DFT results

Formula; Space group; Case; Method; Remark; Result; observed
Mg3SSe2; Immm; +2% biaxial strain in the (001) plane, other dimensions held; SOGGA11; -; theoretical Eg^dir 2.333 eV; -
tetragonal lanthanum orthovanadate; I41/amd, No. 141; -; r²SCAN; -; "isotropic average of the lattice thermal conductivity tensor at 300 K 8.063 W/(m K); κL (⊥ c, 300 K) 7.133 W/(m K); lattice thermal conductivity κL along c at 300 K 9.924 W/(m K); lattice thermal conductivity (κxx + κyy + κzz)/3 at 300 K with one isotope per element 8.070 W/(m K)"; -
NaLuO2; P63/mmc; -2% uniaxial strain along [1-100]; GGA-PBEsol; -; "E_strained − E_unstrained 3.753 meV per atom; uniaxial stress σ (positive in tension) -4.575 GPa"; -
PF3; Ama2; at 0.5 GPa; rVV10; -; lowest ω_opt(Γ) (< 0 if imaginary) 54.18 cm^-1; -
CuInSe2; P-4m2; +3% biaxial strain in the (001) plane, other dimensions held; AK13; -; theoretical bandgap 0.28 eV; unstrained CuInSe2 (chalcopyrite, I-42d): band gap = 1.01 eV (quoted experimental gap-composition relation)
MgNaRbO2; C2/c, No. 15; +3% equibiaxial strain in (001), other strain components zero; HSE; -; "theoretical Eg^dir 3.896 eV; E_strained − E_unstrained 9.696 meV per atom; average in-plane stress (tensile positive) 3.107 GPa"; -
PbCsSb; R3m, No. 160; -; GGA-PBEsol; without LO-TO splitting; highest optical phonon frequency at Γ 140 cm^-1; -
ordered CaMg2S0.5Se2.5; P-1, No. 2; -; GGA-PBEsol; -; "average high-frequency dielectric constant 6.291; directionally averaged long-wavelength refractive index 2.508"; -
Al3CuNiRu; P4mm, No. 99; -; MACE-MPA-0 (machine-learned potential); without LO-TO splitting; highest optical phonon frequency at Γ 346 cm^-1; -
PdCsRbC2; P3m1, No. 156; -; HSE; -; "density 4.070 g/cm³; mean nearest-neighbour distance 2.210 Å; lattice parameter a 5.574 Å; c-axis lattice parameter 5.290 Å; mean bond length between the Cs site and its 12 nearest neighbours 3.622 Å"; -
Co6Ti4ZrLu; I4/mmm, No. 139; -; r²SCAN; -; lowest ω_opt(Γ) (< 0 if imaginary) 93.82 cm^-1; -
ordered HgS0.25Te0.5Se0.25; Cm, No. 8; -; r²SCAN; -; "average nearest-neighbor distance around Se (CN = 4) 2.706 Å; average nearest-neighbor distance around Te (CN = 4) 2.816 Å"; -
ZnPb4S4Se; R3m, No. 160; -; SevenNet-l3i5 (machine-learned potential); -; V/N 26.2 Å^3/atom; -
GaRhZr4; I422, No. 97; -; GGA-PBEsol; -; electrical resistivity at 300 K 69.1 μΩ-cm; -
tetradymite-type Bi2Se2Te; -; under +3.6% shear between [1-100] and [11-20]; r2SCAN+D3(BJ); -; "mean nearest-neighbour distance 2.923 Å; shortest Bi–neighbor distance in the first coordination shell 2.848 Å; longest Bi–neighbour distance in the first coordination sphere 3.239 Å"; -
orthorhombic tridymite (silicon(IV) oxide); C2221, No. 20; +2% equibiaxial strain in (100), other strain components zero; TASK; -; theoretical Eg^dir 8.543 eV; unstrained SiO2 (P42/mnm): optical gap = 8.75 eV (single crystal, 290 K, optical absorption threshold)
GaLa2Ge; Fm-3m, No. 225; -; HSE; without LO-TO splitting; highest optical phonon frequency at Γ 133 cm^-1; -
SnGe2C5; R3m, No. 160; -; GFN1-xTB (tight binding); -; V/N 11.2 Å^3/atom; -
WVHfSi6; Fmm2, No. 42; -; r²SCAN; -; "density 7.663 g/cm³; mean nearest-neighbour distance 2.573 Å; lattice parameter a 4.590 Å; b 8.034 Å; c-axis lattice parameter 13.68 Å; mean bond length between the Hf site and its 10 nearest neighbours 2.680 Å"; -
Zn3Be2S4Se; I-4m2, No. 119; -; r2SCAN+D4; -; heat of formation -1.06 eV/atom; -
barium fluorotitanate; Fm-3m, No. 225; -; LDA; -; theoretical Eg^dir 4.974 eV; -
NbZrTa2Si2; Fmm2; -; GGA-PBEsol; -; "isotropic aggregate VP 5.942 km s⁻¹; transverse acoustic velocity vT in polycrystalline form 3.465 km s⁻¹; elastic Debye temperature θD 449.5 K"; -
tetradymite-type Sb2SeTe2; R-3m, No. 166; -; r2SCAN+D3(BJ); -; V/N 30.9 Å^3/atom; volume = 30.32 Å³/atom (302 K, diffraction)
Bi2Na; Fd-3m, No. 227; -; LDA; doubtful; average DOS within approximately ±0.2 eV of the Fermi level 0.630 states/eV per atom; -